DFT results

PBE+D3(BJ) predicts that a two-dimensional crystal of trigonal HfSe8Sn3 in P-3m1, trigonal (2 layers) has a cleavage energy Ecl of 0.38 J m-2.

GGA-PBE gives rhombohedral Al3Cd2CrS8 in R-3m, rhombohedral a maximum site-projected spin moment of 2.677 μB.

GGA-PBE predicts that orthorhombic GeSiSn2 in Imm2, orthorhombic has a D_calc of 4.867 g/cm³, a nearest-neighbor distance averaged over all atoms of 2.540 Å, a lattice parameter a of 4.334 Å, a b-axis length of 14.20 Å, a unit-cell parameter c of 7.497 Å and a mean bond length at the Ge site for 4-fold coordination of 2.608 Å.

GFN1-xTB (tight binding) predicts that Si2Ge in Pm has a mean atomic volume of 21.7 Å³/atom.

GGA-PBE gives monoclinic titanium orthosilicate in P2, monoclinic a mean bond length at the Ti site for 4-fold coordination of 1.819 Å.

GGA-PBE gives trigonal C3Nb2Ta in P-3m1, trigonal a mean atomic volume of 11.2 Å³/atom.

HSE06 predicts that tetragonal Mg5S4Te in I-4m2, tetragonal has a calculated band gap Eg of 2.57 eV.

r2SCAN+rVV10 predicts that monoclinic AsCs2H4O8P in Pm, monoclinic (remark: doubtful: the cell and its end members may not have kept one structure) has a mixing enthalpy with respect to P21/m CsH2AsO4 and P21/m CsH2PO4 of 2.091 meV/atom.

PET-OMat-S (machine-learned potential) gives orthorhombic CdSSeZn in I212121, orthorhombic a formation energy per atom of -0.69 eV/atom.

EAM (force field) predicts that Ti2TaWCo8 in P3m1 has a bulk modulus B of 183 GPa.

r2SCAN+D3(BJ) predicts that Va_{Cd}^{0} (site 5 of 6) in monoclinic Cd6SSe5 in Cm, monoclinic (24-atom cell) (remark: doubtful: the moment doesn't fit the electron count, so bands are partly filled on this k-mesh) has a M_tot per cell of 1.16 μB and a maximum site-projected spin moment of 0.183 μB.

SevenNet-l3i5 (machine-learned potential) predicts that tetragonal GeHfO8SiTi in I-4m2, tetragonal has a mean atomic volume of 10.9 Å³/atom.

GGA-PBEsol predicts that Se_{S} in rhombohedral PbS2Sn in R-3m, rhombohedral (1 in 14) (remark: doubtful) has a unit-cell parameter c of 20.27 Å.

SevenNet-0 (machine-learned potential) gives the (10-10) surface plane of palladosilicide (dipalladium silicide) (5.6 Å film) a surface formation energy of 1.18 J m-2.

GGA-PBEsol gives the (0001) surface plane of hexagonal hafnium(IV) carbide in P63/mmc, hexagonal (11.6 Å film) an ionisation energy of 4.11 eV.

In experiments on undoped CsMgCl3 (P63/mmc), the band gap is 8.5 eV. HSE03 predicts that Va_{Cs}^{0} in hexagonal caesium magnesium chloride in P63/mmc, hexagonal (30-atom cell) has a calculated maximum gap around the Fermi energy of 6.108 eV, a calculated electronic gap between occupied and empty levels of 0.111 eV, a M_tot per cell of 1 μB and a maximum site-projected spin moment of 0.058 μB.